First-principles data

GGA-PBEsol gives rhombohedral thallium strontium lead bromide (Tl₂SrPbBr₆) [R3] a K_0 of 20 GPa. GGA-PBEsol predicts that cubic AgTlInAlF₆ [F4̄3m] has a direction-averaged optical dielectric constant of 3.506, a zero-frequency electronic refractive index (directional average) of 1.872 and a birefringence n_∥ − n_⊥ relative to the optic axis of 0.000. GGA-PBEsol gives hexagonal molybdenum nickel germanide (MoNiGe) [P6̄m2] a density ρ of 9.509 g/cm^3, an avg. NN distance r_NN of 2.477 angstrom, a lattice constant a of 4.074 angstrom, a cell length c of 2.761 angstrom and a ⟨d_NN⟩ (Ge site, 11-fold coordination) of 2.631 angstrom. TPSSh gives orthorhombic barium nickel oxide (BaNiO₂) [Cmcm] (sheared by +2.4% between the [001] and [010] axes) a computed lowest direct band-gap energy E_dir of 1.783 eV, an E_strained − E_unstrained of 0.648 meV per atom and a shear stress σ_s of 0.556 GPa. GGA-PBEsol gives tetragonal intermetallic HfPdNi [I4mm] a formation enthalpy of -0.6 eV/atom. r²SCAN predicts that In4AlPAs4 [R3m] (-3% uniaxial strain along [11-20]) has a wavenumber of the lowest-lying optical phonon at the Brillouin zone centre (negative if imaginary) of 33.81 cm^-1. MS-PBEl gives A15 Nb₃Au an average volume per atom of 18 Å³/atom. In experiments on it, the volume is 17.73 Å³/atom (diffraction). GAM gives monoclinic CdHg₂TeSSe [P2₁] an average volume per atom of 33 Å³/atom. r²SCAN predicts that orthorhombic intermetallic CrPt₄Pd [Pmmm] has an average volume per atom of 15 Å³/atom. SG4 gives C40 WSi₂ an average volume per atom of 13 Å³/atom. Experimentally, WSi2 (I4/mmm) has a volume of 13.48 Å³/atom (diffraction). HSE06+D3(BJ) gives trigonal HfSnSe₂Te₂ [P3̄m1] (uniaxial [0001] strain of -1.2%) (remark: without LO-TO splitting) a highest Γ-point phonon frequency of 256 cm^-1. GGA-PBEsol gives InGa3P3Sb [P3m1] (+0.8% biaxial strain in the (11-20) plane) an average volume per atom of 24 Å³/atom.